Au3CuSn4 (Pmma), +3% [001] uniaxial strain, lateral dimensions fixed by DFT-PBEsol -> theoretical VBM–CBM gap 0.00 eV
ordered TiGe0.25Si1.75 (C2), applied [001]–[010] shear of +2.4% by DFT-PBE -> theoretical VBM–CBM gap 0.00 eV
alpha-mercuric iodide (P42/nmc), (001)-plane biaxial strain: +2.4% by PBE+D3(BJ) -> lowest optical phonon frequency at Γ (imaginary shown as negative) 15.52 cm⁻¹
GaAlNAs (Pmm2), +1.5% [100] uniaxial strain, lateral dimensions fixed by DFT (LDA) -> theoretical VBM–CBM gap 0.00 eV
Ru7Co (Pmmm), (001)-plane biaxial strain: +2.4% by DFT-PBE -> maximum first-shell bond length around cobalt 2.747 Å, lattice strain perpendicular to the (001) planes -1.247 %
In4PAs3 (P-4m2) by PBE+D3(BJ) -> mean atomic volume 28.0 Å3/atom
CoNiGeSi (Pmn21) by SevenNet-l3i5 (machine-learned potential) -> lowest optical phonon frequency at Γ (imaginary shown as negative) 126.6 cm⁻¹
half-Heusler HfNiSi, (001)-plane biaxial strain: -2.25% by GW (G0W0 from PBE) -> theoretical Eg (direct) 1.853 eV
MnCoFe3Ni3 (P-4m2) by SevenNet-l3i5 (machine-learned potential) (remark: not the ground state) -> B0 98 GPa
Sr2TiMnO6 (P4/mmm), lattice parameters set to Ca2TiMnO6 values by DFT (LDA) (remark: doubtful) -> density of states within about 0.2 eV of the Fermi energy 0.113 states/eV per atom, spin polarization near the Fermi level 78.86 %
CuMnO2 (P-1), +4.5% biaxial strain in the (001) plane, other dimensions held by DFT-PBEsol (remark: doubtful: the k-points may have missed a band edge, or a crossing of bands) -> average electron effective mass 0.95 m_e
ZnCl2, sheet by PBE+U -> lowest optical phonon frequency at Γ (imaginary shown as negative) 115.6 cm⁻¹
Na3InF6 (Fm-3m) by DFT-PBEsol -> mean atomic volume 15.1 Å3/atom
MnSe2 (manganese diselenide) (Pa-3) by HSE03 (remark: not the ground state) -> net magnetization 0.34 μB per atom; vs observed: MnSe2 (P-3m1): saturation moment per atom 1.3 μB (monolayer, film, approximate, MBE-grown on GaSe-seeded GaAs)
Bi2O2Se (I4/mmm), -4.5% uniaxial strain along [001] by PBE+D3(BJ) -> mean atomic volume 18.4 Å3/atom; vs observed: unstrained Bi2O2Se (I4/mmm): volume 18.49 Å³/atom (diffraction)
D03 Fe3Ni, at a pressure of 9 GPa by DFT-PBEsol -> average band velocity magnitude at EF 1.890 10⁵ m/s, spin polarization near the Fermi level -58.18 %, largest single-site spin moment (m_max) 2.572 μB